Calculations on NiCo [#123] with DFT-PBEsol yield a net magnetization of 1.13 μ_B/atom. In the lab, NiCo (alloy, Fm-3m) shows a saturation moment per atom of 1.235 μB (magnetic induction).

Calculations on the (11-20) surface of Al2Cu3Co [#166] (5.8 Å slab) with DFT-PBE yield a net magnetization of 0.18 μ_B/atom.

With DFT-r2SCAN, we obtain for CdCoIrSi [#99] a net magnetization of 0.20 μ_B/atom.

With vdW-DF2, we obtain for the (11-20) surface of MnCdTe2 [#160] (6.9 Å slab) (remark: not the ground state) a net magnetization of 1.25 μ_B/atom.

Calculations on an ultrathin sheet of Bi2MnS4 [#166] (1-layer slab) with DFT (LDA) yield a net magnetization of 0.71 μ_B/atom.

Calculations on a thin (110)-oriented layer of tantalum metal (Ta) (around 14 angstroms thick, outermost tantalum swapped out for titanium) with DFT-PBEsol yield a net magnetization of 0.32 μ_B/atom.

With PW91, we obtain for 1T-MnLi2O2 a net magnetization of 1.00 μ_B/atom.

Calculations on Mn2P2S3Te3 [Cm] with DFT-PBE yield a net magnetization of 0.91 μ_B/atom.

With HSE06+D3(BJ), we obtain for the (0001) surface of hexagonal gadolinia [#164] (11.7 Å slab) a net magnetization of 2.80 μ_B/atom.

Calculations on manganese disulfide (MnS2) [#205] with DFT-HSE06 yield a net magnetization of 0.33 μ_B/atom.

Calculations on the (110) surface of NiCoFe2 [#47] (8.1 Å slab) with DFT-PBEsol yield a net magnetization of 1.88 μ_B/atom.

Calculations on the (010) surface of marcasite-type cobalt ditelluride (9.4 Å slab) with DFT-PBEsol (remark: doubtful) yield a net magnetization of 0.02 μ_B/atom.

Calculations on the (0001) surface of karelianite (vanadium(III) oxide) (9.5 Å slab) with PBEsol+U (remark: doubtful: the run may have ended in a false, metastable or unconverged electronic or spin state) yield a net magnetization of 0.60 μ_B/atom.

With DFT-PBEsol, we obtain for the (100) surface of NiCo2Fe [#119] (3.5 Å slab) a net magnetization of 1.80 μ_B/atom.

With DFT-PBE, we obtain for the (100) surface of AlCoRu [#107] (7.1 Å slab) a net magnetization of 0.49 μ_B/atom.

Calculations on the (001) surface of cubic GaMo4S8 (14.5 Å slab) with AM05 yield a net magnetization of 0.00 μ_B/atom.

With DFT-PBE, we obtain for the (111) surface of Ni3Ga [Pm-3m] (8.3 Å film) a net magnetization of 0.21 μ_B/atom.

With optB88-vdW, we obtain for bcc iron [#229] a net magnetization of 2.10 μ_B/atom. Measurements on it find a saturation moment per atom of 2.21 μB (total moment, spin plus orbital).

With DFT-PBEsol, we obtain for the (110) surface of iron monoaluminide (FeAl) [#221] (8.0 Å slab) a net magnetization of 0.70 μ_B/atom.

With PW91, we obtain for the (001) surface of B20 MnSi [P213] (4.5 Å film) a net magnetization of 1.11 μ_B/atom.

With DFT-PBEsol, we obtain for TaV2Mn3Sn2 [Amm2] a net magnetization of 0.59 μ_B/atom.

With DFT-r2SCAN, we obtain for the (100) surface of D022 vanadium trialuminide (3.8 Å slab) a net magnetization of 0.50 μ_B/atom.

With DFT-PBE, we obtain for the (100) surface of VHfO4 [#65] (6.5 Å slab) a net magnetization of 0.17 μ_B/atom.

With DFT-PBEsol, we obtain for the (0001) surface of Cd2EuAs2 [#164] (21.8 Å slab) a net magnetization of 1.39 μ_B/atom.

With DFT (LDA), we obtain for the (001) surface of nickel (Ni) [#225] (15.8 Å slab) a net magnetization of 0.64 μ_B/atom.

Calculations on CoCs2S2 [#72] with DFT-PBE yield a net magnetization of 0.60 μ_B/atom.

Calculations on MnCoSrBaO5 [#47] with DFT-HSE06 yield a net magnetization of 0.67 μ_B/atom.

With AM05, we obtain for Sn4Ni5Co3V4 [#215] a net magnetization of 0.00 μ_B/atom.

Calculations on rhombohedral chromium trichloride [#148] with PBE+D2 yield a net magnetization of 0.75 μ_B/atom. In experiments on it, the saturation moment per atom is 0.75 μB (rhombohedral low-temperature phase, in a saturating field, 2 K, magnetization).

With DFT (LDA), we obtain for a thin (001)-oriented layer of manganese(II) selenide (MnSe) (around 8 Å in thickness) (remark: not the ground state) a net magnetization of 2.25 μ_B/atom.

Calculations on ZrTiCoSi2 [I-4m2] with DFT-PBE yield a net magnetization of 0.24 μ_B/atom.

Calculations on an ultrathin sheet of CrIBr2 with DFT-PBEsol yield a net magnetization of 0.75 μ_B/atom.